{"formula": "Hg5Se4Te", "sg": "#119", "xc": "PET-OMAD-S (machine-learned potential)", "single-crystal elastic constant C44 [GPa]": 18.27, "Voigt-Reuss-Hill Poisson ratio ν_VRH": 0.380, "longitudinal sound velocity v_l (polycrystalline) [km/s]": 2.822, "transverse acoustic velocity v_T in polycrystalline form [km/s]": 1.243, "θ_D^el [K]": 134.5}
{"formula": "SnSi2Ge3", "sg": "#9", "xc": "GFN1-xTB (tight binding)", "volume [A^3/atom]": 24.4}
{"formula": "ScGaAl2N4", "sg": "#111", "xc": "SevenNet-0+D3(BJ) (machine-learned potential)", "compression modulus [GPa]": 183}
{"formula": "SnSi4C5", "sg": "I-4m2", "case": "+1.8% shear strain between [100] and [001]", "xc": "GFN1-xTB (tight binding)", "average electron effective mass [m_0]": 0.44}
{"formula": "HfGeN2", "sg": "P4/mmm", "xc": "SevenNet-0 (machine-learned potential)", "wavenumber of the lowest-lying optical phonon at the Brillouin zone centre (negative if imaginary) [1/cm]": -379.8}
{"formula": "K2In2IClBr2", "sg": "#99", "xc": "GGA-PBEsol", "remark": "without LO-TO splitting", "maximum zone-center phonon frequency (no LO-TO splitting) [1/cm]": 128}
{"formula": "HfW2VN2", "sg": "#99", "xc": "WC", "computed bandgap energy [eV]": 0.00}
{"formula": "W5Mo2N7", "sg": "P-6m2", "xc": "PET-OMat-S (machine-learned potential)", "remark": "without LO-TO splitting", "maximum zone-center phonon frequency (no LO-TO splitting) [1/cm]": 473}
{"formula": "Li2FeTe2", "sg": "#115", "xc": "HSE03", "remark": "not the ground state", "largest local magnetic moment (spin contribution) [μ_B]": 3.587}
{"formula": "CsCl-type NiMn", "xc": "revPBE", "computed bandgap energy [eV]": 0.00, "expt.": "NiMn (L1_0, P4/mmm): band gap 0 eV (a metal, no gap)"}
{"formula": "IrRhCo2", "sg": "P2/m", "xc": "WC", "density of states within about 0.2 eV of the Fermi energy [states/eV per atom]": 1.481, "near-E_F spin polarization [%]": -39.88, "largest local magnetic moment (spin contribution) [μ_B]": 1.828}
{"formula": "W4Ag3", "sg": "#42", "case": "uniaxial [001] strain of -3%", "xc": "GGA-PBE", "density of states within about 0.2 eV of the Fermi energy [states/eV per atom]": 0.607, "ΔE vs. the undeformed cell [meV atom⁻¹]": 9.759, "σ_uniaxial (tensile > 0) [GPa]": -6.266}
{"formula": "cubic SrTiO3", "sg": "Pm-3m", "case": "+1.6% uniaxial strain along [111], other dimensions held", "xc": "GW (G₀W₀@PBE)", "computed bandgap energy [eV]": 3.22, "expt.": "unstrained SrTiO3 (Pm-3m): band gap 3.2 eV (powder, photoelectrochemical photocurrent spectrum)"}
{"formula": "K2NiF4-type distrontium stannate", "sg": "#139", "xc": "GGA-PBEsol", "a-axis lattice constant [angstrom]": 4.063, "c lattice constant [angstrom]": 12.56, "ρ_calc [g/cc]": 5.734, "average distance from each atom to its closest neighbor [angstrom]": 2.141, "shortest center-to-vertex distance in the Sr coordination polyhedron [angstrom]": 2.381, "longest Sr bond length in the first coordination shell [angstrom]": 2.381, "expt.": "a = 4.037, c = 12.53 Å (K2MgF4 type)"}
{"formula": "ZrTi3Si4", "sg": "#6", "case": "+1.5% biaxial strain parallel to (001), zero out-of-plane strain", "xc": "PET-OMat-S (machine-learned potential)", "ΔE vs. the undeformed cell [meV atom⁻¹]": 7.438, "avg. in-plane stress (+ = tension) [GPa]": 4.864}
{"formula": "HfSnO4", "sg": "#115", "xc": "SevenNet-l3i5 (machine-learned potential)", "formation energy [eV per atom]": -2.49}